crystal	space group	case	theory	remark	result	experiment
baddeleyite titanium dioxide	-	+3% biaxial strain parallel to (100)	HSE06	-	calculated smallest direct gap 3.834 eV	unstrained TiO2 (anatase, I41/amd): smallest direct gap 3.98 eV (experiment quoted from earlier work)
monoclinic ScAl$_2$N$_3$	Cm	-	PBE	-	mean distance from the Sc site to its 4 nearest neighbours 2.079 Å	-
tetragonal RuRhNi	I4mm	-	PET-OMat-S (machine-learned potential)	-	lowest optical phonon at the zone centre (negative if imaginary) 164.7 cm⁻¹	-
Co3NiSi8	Pm-3m	+2% uniaxial strain along [110]	r2SCAN	-	volume 12.7 Å³/atom	-
hexagonal ZrFe$_6$Ge$_6$	P6/mmm	AFM stacking of FM (0001) layers	LDA	-	density of states within about 0.4 eV of the Fermi level 0.848 states/eV per atom; largest spin moment on one atom 1.847 μB	ZrFe6Ge6 (P6/mmm): ordered moment 1.96 μB (for Fe, 2 K, powder neutron diffraction)
monoclinic Al$_2$PAs	C2	-	PBEsol	-	hole mass (harmonic mean over directions) 0.277 m_e	-
cubic CoPdSi	F$\bar{4}$3m	-	SCAN	-	density of states within about 0.2 eV of the Fermi level 0.533 states/eV per atom; mean Fermi velocity 5.306 10⁵ m/s	-
cubic ThPdSn	F$\bar{4}$3m	with the lattice vectors of ThNiSn	PBEsol	without LO-TO splitting	highest zone-center phonon frequency 166 cm-1	-
rhombohedral MnS (manganese sulfide)	R$\bar{3}$m	+3.6% biaxial strain parallel to (0001)	PBEsol	-	lattice constant a 3.708 Å; lattice constant c 8.366 Å; density 4.351 g/cm³; mean distance to the nearest neighbour 2.555 Å; shortest distance from S to its first shell of neighbours 2.555 Å; longest distance from S to its first shell of neighbours 2.555 Å	unstrained MnS (α, cubic, Fm-3m): density 4 g/cm³ (298 K)
hexagonal YGa$_2$	P6/mmm	-	r2SCAN	-	volume 20.8 Å³/atom	volume 21.10 Å³/atom (diffraction)
trigonal Hf$_3$ZrNb$_2$N$_6$	P3m1	(0001) plane strained biaxially by +2.4%, remaining dimensions unchanged	PET-OMat-S (machine-learned potential)	-	energy relative to the unstrained cell 22.55 meV/atom; mean in-plane stress, positive in tension 12.49 GPa	-
SrSnZrTiO6	F-43m	-	r2SCAN+rVV10	-	calculated band gap 2.65 eV	-
orthorhombic SnSi$_3$C$_2$Ge$_2$	Cmm2	under an applied pressure of 2.5 GPa	PET-OMat-S (machine-learned potential)	-	volume 16.3 Å³/atom	-
NaH2N	P42/ncm	-	MACE-MPA-0+D3(BJ) (machine-learned potential)	doubtful: it relaxed to a cell whose proportions differ from the given one's by over 8%	volume 10.6 Å³/atom	NaH2N (Fddd): volume 11.79 Å³/atom (diffraction)
monoclinic Li2ZrO3	C2/c	-0.5% biaxial strain in the (001) plane	PBEsol	-	calculated band gap 3.85 eV	unstrained Li2ZrO3 (C2/c): smallest direct gap 5.5 eV (powder, UV-vis diffuse reflectance)
orthorhombic TiNbO$_4$	Cmmm	-	PBEsol	-	density of states within about 0.2 eV of the Fermi level 0.577 states/eV per atom; energy relative to the I41/a structure -93.12 meV/atom	-
monoclinic GeSi$_2$N$_4$	P2$_1$/m	-2.4% biaxial strain parallel to (001)	GFN1-xTB (tight binding)	-	calculated band gap 3.82 eV	-
AgFeSi2O6	C2/c	-	PBE+U	-	net magnetic moment 0.00 μB/atom	-
chlorargyrite (silver chloride)	-	+3% [001]/[110] shear strain	MACE-MPA-0 (machine-learned potential)	-	energy relative to the unstrained cell 0.374 meV/atom; shear stress 0.180 GPa	-
orthorhombic RuFe	Cmmm	under an applied pressure of 12 GPa	PBE	-	longest distance from Fe to its first shell of neighbours 2.991 Å; change in volume -5.036 %	-
cubic CdSe (cadmium selenide)	Fm$\bar{3}$m	-	WC	doubtful	density of states within about 0.2 eV of the Fermi level 0.201 states/eV per atom	-
tetragonal Zn$_2$Cd$_2$O$_3$S	P4/mmm	-	PBE+D3	-	calculated band gap 0.00 eV	-
NaYSi2O6	P4/mmm	at 4 GPa	HSE06@PBE	-	calculated smallest direct gap 7.277 eV	-
ordered In0.125Ga0.125Al0.75N	Pm	[010] axis strained uniaxially by -2.4%	PBEsol	-	volume 11.0 Å³/atom	-
orthorhombic Ta$_2$VSi$_6$	C222	-	PBE	-	volume 14.2 Å³/atom	-
orthorhombic MnCo	Amm2	-	PBEsol	-	density 9.399 g/cm³; mean distance to the nearest neighbour 2.406 Å; lattice constant a 3.906 Å; lattice constant b 2.442 Å; lattice constant c 4.218 Å; mean distance from the Co site to its 12 nearest neighbours 2.423 Å	-
monoclinic Au$_3$CuSn$_4$	P2/m	under uniaxial strain of -1% in the [001] direction	PBEsol	-	volume 21.5 Å³/atom	-
orthorhombic Fe$_2$Co$_3$Ni$_3$	Pmmm	under uniaxial strain of +2.4% in the [100] direction	PBE	-	volume 11.1 Å³/atom	-
trigonal LaNdO$_3$	P3m1	-	SevenNet-0+D3(BJ) (machine-learned potential)	-	elastic constant C44 56.73 GPa; Poisson's ratio (Hill average) 0.364; longitudinal speed of sound in a polycrystal 4.868 km/s; transverse speed of sound in a polycrystal 2.249 km/s; elastic Debye temperature 300.6 K	-
orthorhombic Cs$_2$Ag$_2$Br$_3$Cl$_3$	Fmm2	-	PET-OMAD-S (machine-learned potential)	-	lowest optical phonon at the zone centre (negative if imaginary) 22.73 cm⁻¹	-
orthorhombic Fe$_5$Ni	Cmmm	+0.75% biaxial strain parallel to (001)	PBE	-	longest distance from Ni to its first shell of neighbours 2.501 Å; strain normal to the (001) plane -0.589 %	-
trigonal Ga$_4$TeSe$_3$	P3m1	-	PET-OMAD-S+D3(BJ) (machine-learned potential)	-	shear modulus (Hill average) 22.08 GPa; Young's modulus (Hill average) 55.34 GPa; elastic constant C11 88.25 GPa; elastic constant C12 27.41 GPa; elastic constant C13 15.83 GPa; elastic constant C33 54.25 GPa	-